Simulation summary

1. Al3GaO6 (R3), at 4 GPa: HSEsol calculated smallest direct gap 6.911 eV [experimental value: Al3GaO6 (alloy, R-3c): band gap = 7.88 eV (film, XPS energy-loss onset)]
2. MgZnO2 (Pmn21): r2SCAN+rVV10 calculated smallest direct gap 2.181 eV [experimental value: MgZnO2 (alloy, P63mc): band gap = 4.5 eV (film)]
3. T2-MgAl$_{2}$C$_{2}$ (P$\bar{3}$m1): HSE06@PBE calculated smallest direct gap 3.866 eV
4. BiSbSeTe2, sheet, +4.5% uniaxial strain in its plane, at right angles to a shortest lattice vector: PW91 calculated smallest direct gap 0.747 eV